r²SCAN+rVV10 predicts that NaScPBr₇ (P-1) has a volume of 30.7 Å³ per atom. r2SCAN predicts that Cs₃TaSnSb₄ (P2₁) has a volume of 45.8 Å³ per atom. r2SCAN predicts that LuFe2SiC (Cmcm) has a volume of 13.0 Å³ per atom. r2SCAN gives ZrSnCl₆ (P-31c) a volume of 31.3 Å³ per atom. PBE gives La₃Sn₄ (Cmcm) a volume of 31.4 Å³ per atom. r2SCAN predicts that BaGe₅ (Imma) has a volume of 23.8 Å³ per atom. In experiments on it, the volume is 23.24 Å³/atom (293 K, diffraction). r²SCAN+rVV10 predicts that Rb₂PtI₄ (P4/mmm) has a volume of 43.9 Å³ per atom. r2SCAN gives CeCo₄Ga (P-6m2) a volume of 14.5 Å³ per atom.